DFT results

With MS-PBEl, we obtain for CrMoSi2C4 (P3m1, no. 156) a net magnetization of 0.16 μ_B/atom.
With HSEsol, we obtain for D022 tantalum trialuminide a volume per atom of 15.4 Å³ per atom. In the lab, TaAl3 (I4/mmm) shows a volume of 15.75 Å³/atom (293 K, diffraction).
With MS-B86bl, we obtain for Au2CuAlTe4 (C2, no. 5) an electronic DOS in a window of about ±0.4 eV centered on the Fermi energy of 0.529 states/eV per atom.
With HSE06, we obtain for Sc3RhGaAl2SnGe (Ima2, no. 46) (remark: doubtful: it includes the strain energy of another functional's geometry) a formation enthalpy of -0.88 eV/atom.
With r2SCAN, we obtain for CdGaPSe (R3m, no. 160) a volume per atom of 24.0 Å³ per atom.
With HSE06, we obtain for Ag2NiGeSe4 (I-4) (spins alternating (001) planes) a volume per atom of 24.7 Å³ per atom.
With r2SCAN, we obtain for Ba2MgUO6 (Fm-3m, no. 225) (+3% (111) biaxial strain) a unit cell dimension a of 8.510 Å, a crystallographic density D_x of 6.832 g/cm³, an avg. NN distance r_NN of 2.272 Å, a minimum first-shell distance around Ba of 2.943 Å, a largest Ba–ligand distance in the first coordination shell of 3.056 Å and an out-of-plane strain ε_⊥ for the (111) orientation of -1.818 %. As measured, unstrained Ba2MgUO6 (Fm-3m) has a = 8.379 Å.
Calculations on BaMnSb (P4/nmm, no. 129) with SevenNet-0 (machine-learned potential) (remark: not the ground state) yield a formation enthalpy of -0.44 eV/atom.